Simulation summary

AlInCu$_2$O$_4$ (C2/m), (010) plane strained biaxially by -0.5% by PBEsol → atomic volume 12 A^3/atom
NiMnFe (Fmm2) by PBE → atomic volume 11 A^3/atom
Sn$_4$Pb$_4$CuAu (C2) by PBEsol → atomic volume 26 A^3/atom
Sr2TiSnO6 (P4/mmm), P4/mmm order with 67% unlike pairs by PBEsol → atomic volume 13 A^3/atom
MgZn4O5 (R3m), +3% biaxial strain in the (0001) plane by rigid-ion Morse (force field) → atomic volume 12 A^3/atom
VHfCu$_2$O$_4$ (P4/mmm), pressure: 16 GPa by PBEsol → atomic volume 9 A^3/atom
monoclinic titanium(II) oxide (C2/m) by LDA → atomic volume 10 A^3/atom [experiment: volume = 10.80 Å³/atom (diffraction)]
HfTiCN (P3m1) by PBEsol → atomic volume 11 A^3/atom